Computed values

Formula & Symmetry & Functional & Static dielectric constant & lab value \\
\hline
Li8 O6 Pb1 & R-3 & r2SCAN meta-GGA & 12.0 & - \\
Cu3 O8 P2 & P-1 & r2SCAN and HSE06 & 7.5 & static permittivity 7.33 (polycrystal, microwave measurement at 10.18 GHz) \\
CrVO4-type FePO4 & - & PBEsol+U & 14.7 & - \\
Ba1 O14 P4 Rh2 & P-1 & r2SCAN meta-GGA & 6.7 & - \\
BaSrMgBi2 & Cmc21 & r2SCAN and r2SCAN+rVV10 & 17.0 & - \\
CoMn3O8 & R-3m & r2SCAN+U+rVV10 and HSE06 & 13.6 & - \\
LaMgFeSnO6 & Pc & r2SCAN+U and HSE06 & 26.1 & - \\
ordered Cs0.5Li0.5F & C2/c & r2SCAN meta-GGA & 7.9 & - \\
Bi1 N1 Sr3 & P6_3/mmc & r2SCAN and r2SCAN+rVV10 & 22.8 & - \\
K2 O3 Pb2 & I2_13 & r2SCAN meta-GGA & 9.7 & - \\
Ca1 O6 Pt1 Te1 & P312 & r2SCAN meta-GGA & 8.9 & - \\
Bi1 La1 O2 S1 & P3m1 & r2SCAN meta-GGA & 35.3 & - \\
Cd4Te3S & Pmn21 & r2SCAN and r2SCAN+rVV10 & 10.1 & - \\
Al2AsP & P-4m2 & r2SCAN meta-GGA & 9.8 & - \\
S3 Sn2 & P2_1/m & r2SCAN and r2SCAN+rVV10 & 29.0 & - \\
Bi2 S6 Sr5 Te2 & P-3m1 & r2SCAN and r2SCAN+rVV10 & 22.3 & - \\
monoclinic SiP2O7 & P21/c & r2SCAN meta-GGA & 6.0 & - \\
F1 O1 Sm1 & Pnma & r2SCAN meta-GGA & 15.7 & - \\
orthorhombic La2Ti2O7 & Cmc2_1 & r2SCAN meta-GGA & 58.3 & La2Ti2O7 ((110) layered perovskite, P21): static permittivity 47 (at microwave frequency) \\
Cr1 O6 Y2 & I-42m & r2SCAN meta-GGA & 12.5 & - \\
Ba2 Ca1 In2 O6 & I4/mmm & r2SCAN meta-GGA & 22.2 & - \\
C1 S1 Y2 & R-3m & r2SCAN meta-GGA & 57.9 & - \\
LiSbF6 & R-3 & r2SCAN meta-GGA & 4.9 & - \\
MgTa2O6 & P42/mnm & r2SCAN meta-GGA & 31.4 & static permittivity 28 (powder, microwave dielectric measurement) \\
Ba2 S2 Se2 Si1 & P2_1/m & r2SCAN and r2SCAN+rVV10 & 10.5 & - \\
Ag1 F6 Ir1 Ni1 & P-31c & r2SCAN+U and HSE06 & 4.8 & - \\
YSiF7 & P21 & r2SCAN meta-GGA & 6.2 & - \\
Cu1 K1 Se3 U1 & Cmcm & r2SCAN+rVV10 and HSE06 & 11.2 & - \\
Al1 Ba1 H5 & Pna2_1 & r2SCAN meta-GGA & 15.4 & - \\
wurtzite-stannite Cu2MnSiSe4 & - & r2SCAN and HSE06 & 8.6 & - \\
Gd1 H1 O5 S1 & P2_1/c & r2SCAN and HSE06 & 10.0 & - \\
stibnite-type Bi2S3 & - & r2SCAN and r2SCAN+rVV10 & 65.8 & static permittivity 100 (single crystal) \\